TaVCo6 (P-6m2) / r²SCAN / lattice parameter along the a axis 5.038 angstrom / c lattice constant 4.052 angstrom / calculated density 10.92 g/cm^3 / mean nearest-neighbor separation 2.444 angstrom / shortest Co nearest-neighbour distance 2.377 angstrom / longest center-to-vertex distance in the Co coordination polyhedron 2.661 angstrom
BiAs (R3m, no. 160) / GGA-PBEsol / lattice parameter along the a axis 4.182 angstrom / c lattice constant 10.78 angstrom / calculated density 8.667 g/cm^3 / mean nearest-neighbor separation 2.825 angstrom / shortest interatomic distance involving Bi 2.825 angstrom
WTi3O8 (C2/m), -1% biaxial strain in the (001) plane / r²SCAN / lattice parameter along the a axis 9.226 angstrom / cell length b 5.888 angstrom / c lattice constant 4.717 angstrom / calculated density 5.904 g/cm^3 / mean nearest-neighbor separation 1.964 angstrom / shortest W nearest-neighbour distance 1.963 angstrom
CoFeSi$_4$ (R$\bar{3}$m, no. 166), -2.4% biaxial strain in the (0001) plane / GGA-PBEsol / lattice parameter along the a axis 3.689 angstrom / c lattice constant 19.05 angstrom / calculated density 5.040 g/cm^3 / mean nearest-neighbor separation 2.295 angstrom / shortest Si nearest-neighbour distance 2.291 angstrom / longest center-to-vertex distance in the Si coordination polyhedron 2.330 angstrom
AlNb (Cmmm, no. 65) / r²SCAN / lattice parameter along the a axis 3.732 angstrom / cell length b 4.225 angstrom / c lattice constant 4.224 angstrom / calculated density 5.979 g/cm^3 / mean nearest-neighbor separation 2.818 angstrom
In$_4$Te$_2$SeS (P3m1, no. 156), -1.5% biaxial strain in the (0001) plane / PBE+D3(BJ) / lattice parameter along the a axis 4.076 angstrom / c lattice constant 16.94 angstrom / calculated density 5.623 g/cm^3 / mean nearest-neighbor separation 2.708 angstrom / shortest Te nearest-neighbour distance 2.796 angstrom / longest center-to-vertex distance in the Te coordination polyhedron 2.800 angstrom
K2HgAs (P63/mmc) / GGA-PBEsol / lattice parameter along the a axis 5.180 angstrom / c lattice constant 10.51 angstrom / calculated density 4.810 g/cm^3 / mean nearest-neighbor separation 3.224 angstrom / shortest K nearest-neighbour distance 3.457 angstrom / longest center-to-vertex distance in the K coordination polyhedron 3.521 angstrom
Co$_3$Er$_2$Si$_5$ (Ibam, no. 72) / GGA-PBE / lattice parameter along the a axis 9.472 angstrom / cell length b 11.27 angstrom / c lattice constant 5.490 angstrom
GaSb / DFT-LDA / lattice parameter along the a axis 6.044 angstrom / calculated density 5.760 g/cm^3 / mean nearest-neighbor separation 2.617 angstrom / shortest Sb nearest-neighbour distance 2.617 angstrom / longest center-to-vertex distance in the Sb coordination polyhedron 2.617 angstrom; vs observed: a = 6.096 Å (zincblende, 298 K), density 5.61 g/cm³ (300 K)
TaMo3S5Se3 (Pm), +1.5% uniaxial strain along [001] / PBE+D3(BJ) / lattice parameter along the a axis 5.602 angstrom / cell length b 3.235 angstrom / c lattice constant 12.43 angstrom / calculated density 6.386 g/cm^3 / mean nearest-neighbor separation 2.442 angstrom / shortest S nearest-neighbour distance 2.406 angstrom
Al$_2$AsP (P3m1, no. 156), P3m1 order with 17% unlike pairs / DFT-LDA / lattice parameter along the a axis 3.920 angstrom / c lattice constant 19.20 angstrom / calculated density 3.118 g/cm^3 / mean nearest-neighbor separation 2.386 angstrom
NbLiO$_3$ (C2/m, no. 12) / GGA-PBEsol / lattice parameter along the a axis 5.022 angstrom / cell length b 9.616 angstrom / c lattice constant 5.037 angstrom / calculated density 4.127 g/cm^3 / mean nearest-neighbor separation 1.969 angstrom / lattice angle β of the conventional cell 102.0 deg; vs observed: NbLiO3 (R3c): density 4.64 g/cm³ (298 K)
AlGaInN$_3$ (P3m1, no. 156), +1.5% biaxial strain in the (0001) plane / GGA-PBEsol / lattice parameter along the a axis 3.317 angstrom / c lattice constant 15.92 angstrom / calculated density 5.550 g/cm^3 / mean nearest-neighbor separation 1.966 angstrom / shortest N nearest-neighbour distance 1.887 angstrom / longest center-to-vertex distance in the N coordination polyhedron 2.195 angstrom
AlCr$_3$B$_4$ (Pmmm, no. 47), +1.5% uniaxial strain along [010] / GGA-PBEsol / lattice parameter along the a axis 2.893 angstrom / cell length b 2.962 angstrom / c lattice constant 8.013 angstrom / calculated density 5.470 g/cm^3 / mean nearest-neighbor separation 1.951 angstrom / shortest B nearest-neighbour distance 1.732 angstrom; vs observed: AlCr3B4 (Pmmm): a = 2.96, b = 2.98, c = 8.01 Å (diffraction, on the paper's own axes)
ZrHfCo$_4$Si$_4$ (C2/m, no. 12), -2% uniaxial strain along [100] / GGA-PBEsol / lattice parameter along the a axis 10.06 angstrom / cell length b 3.729 angstrom / c lattice constant 7.429 angstrom / calculated density 7.870 g/cm^3 / mean nearest-neighbor separation 2.338 angstrom / shortest Co nearest-neighbour distance 2.208 angstrom
YTlGe$_2$N$_4$ (I$\bar{4}$, no. 82) / GGA-PBEsol / lattice parameter along the a axis 5.346 angstrom / c lattice constant 8.009 angstrom / calculated density 7.177 g/cm^3 / mean nearest-neighbor separation 2.025 angstrom
TaP (P6$_3$/mmc, no. 194), at 7.5 GPa / GGA-PBE / lattice parameter along the a axis 3.246 angstrom / c lattice constant 6.698 angstrom / calculated density 11.51 g/cm^3 / mean nearest-neighbor separation 2.513 angstrom / shortest P nearest-neighbour distance 2.513 angstrom / longest center-to-vertex distance in the P coordination polyhedron 2.513 angstrom; vs observed: TaP (I41md) at ambient pressure: density 11.143 g/cm³ (X-ray)
Ti$_3$HfN$_4$ (P4/mmm, no. 123) / GGA-PBE / lattice parameter along the a axis 3.075 angstrom / c lattice constant 8.657 angstrom / calculated density 7.669 g/cm^3 / mean nearest-neighbor separation 2.106 angstrom / shortest Hf nearest-neighbour distance 2.174 angstrom / longest center-to-vertex distance in the Hf coordination polyhedron 2.208 angstrom
Sb$_3$GaAs$_4$ (P3m1, no. 156), at 3 GPa / GGA-PBEsol / lattice parameter along the a axis 4.668 angstrom / c lattice constant 11.29 angstrom / calculated density 5.727 g/cm^3 / mean nearest-neighbor separation 2.682 angstrom / shortest As nearest-neighbour distance 2.639 angstrom / longest center-to-vertex distance in the As coordination polyhedron 2.820 angstrom
V$_2$YGdO$_8$ (I$\bar{4}$m2, no. 119) / PBE+U / lattice parameter along the a axis 7.260 angstrom / c lattice constant 6.388 angstrom
Ti$_2$EuBa$_4$N$_6$ (P$\bar{1}$, no. 2) / PBE+U / lattice parameter along the a axis 6.471 angstrom / cell length b 9.481 angstrom / c lattice constant 9.724 angstrom
PdMoTe4 (P-3m1), at 0.5 GPa / rev-vdW-DF2 / lattice parameter along the a axis 3.827 angstrom / c lattice constant 11.85 angstrom / calculated density 7.874 g/cm^3 / mean nearest-neighbor separation 2.723 angstrom / shortest Mo nearest-neighbour distance 2.774 angstrom / longest center-to-vertex distance in the Mo coordination polyhedron 2.774 angstrom
Co$_7$Er$_2$B$_3$ (P6/mmm, no. 191) / GGA-PBE / lattice parameter along the a axis 4.990 angstrom / c lattice constant 12.75 angstrom; vs observed: a = 5.013 Å (298 K)
ZrMoN2 (P-6m2), at 7.5 GPa / GGA-PBEsol / lattice parameter along the a axis 2.955 angstrom / c lattice constant 5.522 angstrom / calculated density 8.561 g/cm^3 / mean nearest-neighbor separation 2.161 angstrom / shortest Mo nearest-neighbour distance 2.126 angstrom / longest center-to-vertex distance in the Mo coordination polyhedron 2.126 angstrom
Al$_{10}$Ni$_2$Tb (Cmcm, no. 63) / GGA-PBE / lattice parameter along the a axis 8.895 angstrom / cell length b 10.12 angstrom / c lattice constant 9.197 angstrom
Ge$_3$Si$_3$C (Cm, no. 8), +1% uniaxial strain along [001] / GGA-PBEsol / lattice parameter along the a axis 12.30 angstrom / cell length b 3.670 angstrom / c lattice constant 11.29 angstrom / calculated density 4.116 g/cm^3 / mean nearest-neighbor separation 2.142 angstrom / shortest Si nearest-neighbour distance 1.920 angstrom
AlZnEuP$_2$ (P2$_1$/m, no. 11), +2.25% uniaxial strain along [010] / GGA-PBE / lattice parameter along the a axis 6.557 angstrom / cell length b 4.274 angstrom / c lattice constant 7.152 angstrom / calculated density 5.075 g/cm^3 / mean nearest-neighbor separation 2.527 angstrom / shortest Zn nearest-neighbour distance 2.472 angstrom
Mo4SSe4Te3 (P3m1), +3% biaxial strain in the (0001) plane / PBE+D3(BJ) / lattice parameter along the a axis 3.442 angstrom / c lattice constant 25.70 angstrom / calculated density 7.021 g/cm^3 / mean nearest-neighbor separation 2.579 angstrom / shortest S nearest-neighbour distance 2.452 angstrom / longest center-to-vertex distance in the S coordination polyhedron 2.452 angstrom
TaLiF$_3$ (P6$_3$/mmc, no. 194), -2.4% uniaxial strain along [1-100] / GGA-PBEsol / lattice parameter along the a axis 5.402 angstrom / c lattice constant 6.604 angstrom / calculated density 4.769 g/cm^3 / mean nearest-neighbor separation 1.873 angstrom / shortest Li nearest-neighbour distance 1.808 angstrom / longest center-to-vertex distance in the Li coordination polyhedron 1.812 angstrom
WGeSi (Amm2, no. 38), -1% uniaxial strain along [010] / r²SCAN / lattice parameter along the a axis 9.268 angstrom / cell length b 4.579 angstrom / c lattice constant 7.998 angstrom / calculated density 11.14 g/cm^3 / mean nearest-neighbor separation 2.616 angstrom / shortest Ge nearest-neighbour distance 2.609 angstrom
NiFeMn (I4mm, no. 107) / GGA-PBE / lattice parameter along the a axis 2.501 angstrom / c lattice constant 10.77 angstrom / calculated density 8.356 g/cm^3 / mean nearest-neighbor separation 2.501 angstrom
Cd$_4$YAsO$_4$ (P4/mmm, no. 123) / GGA-PBE / lattice parameter along the a axis 4.690 angstrom / c lattice constant 7.909 angstrom / calculated density 6.467 g/cm^3 / mean nearest-neighbor separation 2.341 angstrom